PET-MAD-S 1.6 (machine-learned potential) run on Ge₃C in P3̄m1 finished: E_form = 0.55 eV atom⁻¹
DFT (PBE) run on HfSi₂O₆ in C222 finished: mean atomic volume = 17.0 Å³/atom
PET-MAD-S 1.6 (machine-learned potential) run on PbSi₂CGe₂ in P3m1 finished: arithmetic mean of the Voigt and Reuss shear moduli = 46.77 GPa, VRH Young's modulus = 117.1 GPa, C11 = 151.3 GPa, C12 = 48.66 GPa, C13 = 36.79 GPa, C33 = 161.7 GPa
PBE+U run on K₂VGe₃O₉ in P6₃/m finished: E_form = -2.23 eV atom⁻¹
DFT (PBE) run on Ni2InSb in Pmn21, -1.5% uniaxial strain along [010] finished: distance from nickel to the furthest atom in its first coordination sphere = 2.906 angstrom
DFT (LDA) run on Sr₂TiMnO₆ in P4/mmm, under uniaxial strain of +2% in the [100] direction (remark: not the ground state) finished: largest local magnetic moment (spin contribution) = 2.514 Bohr magnetons, energy relative to the unstrained structure = 3.838 meV/atom, σ_uniaxial (tensile > 0) = 5.751 GPa
DFT (PBE) run on CrSi in P6₃/mmc, FM finished: E_form = 0.46 eV atom⁻¹; vs observed: CrSi (P213): formation enthalpy = -15 kcal/mol (298 K)
PBE+D3(BJ) run on Cu2PbGeSe4 in I-4, -1.5% biaxial strain in the (001) plane (remark: doubtful: the gap is so narrow that the bands may be crossed or inverted) finished: calculated band gap = 0.02 eV
PW91 run on Mg₂CdZnSe₄ in P3m1 finished: calculated direct band gap = 1.280 eV
DFT (PBE) run on Cd4SSe3 in Cm finished: calculated direct band gap = 0.613 eV
DFT (LDA) run on sulvanite-type Cu₃NbS₄, under uniaxial strain of +1% in the [001] direction (remark: without LO-TO splitting) finished: highest phonon wavenumber at q = 0 (without LO–TO splitting) = 442 cm⁻¹; vs observed: unstrained Cu3NbS4 (P-43m): highest zone-centre phonon = 440 cm⁻¹ (infrared reflectivity)
SevenNet-0 (machine-learned potential) run on Sn4CdSTe4 in R3m finished: E_form = -0.33 eV atom⁻¹